First-principles data

Compound; Symmetry; experiment; Method; Average volume per atom [A^3/atom]
Tl₂NiTe₂; Pbam; -; r2SCAN+rVV10; 28
Sr₂NiTeO₆; P1̄; Sr2NiTeO6 (C2/m): volume 12.34 Å³/atom (diffraction); r²SCAN; 12
K₂PtAs₂; Cmcm; -; GGA-PBE; 29
Eu3IF5; P-6m2; -; r2SCAN+rVV10; 17
RhCd₂; P4/mmm; -; r²SCAN; 21
Ba₄Co₃O₇; I4̄3m; -; r2SCAN+U; 17
YW₂B₆; Immm; -; GGA-PBE; 10
Hg₂CoSe₃; P4̄m2; -; r²SCAN; 26
ScWF6; P4/m; -; r²SCAN; 16
Mg₂RuH₄; Cmcm; volume 10.00 Å³/atom (diffraction); r2SCANh; 10
CsLi₄Cl₅; P4/nmm; -; GGA-PBE; 22
CsVN₂; Cmce; -; r2SCAN+rVV10; 20
L12 U₃Si; -; volume 20.52 Å³/atom (diffraction); GGA-PBE; 19
Ag2VO4; C2/m; -; r²SCAN; 13
K4Ac7Cl25; Pm; -; HSEsol; 29
Sr₂CoSbO₆; P4/m; -; r²SCAN; 12
Co₂ZrTl; Fm3̄m; -; r²SCAN; 16
Ti6AlGe; Amm2; -; r²SCAN; 17
TiSnO₃; R3̄; -; r²SCAN; 16
PmBiO₃; Cm; -; r²SCAN; 17
Li₂RuSbO₆; R3̄; -; r²SCAN; 11
LaY₂Ge₆; Immm; -; r²SCAN; 22
NpFe₄P₁₂; Im3̄; -; r²SCAN; 14
RbAgMgI₄; I222; -; r2SCAN+rVV10; 40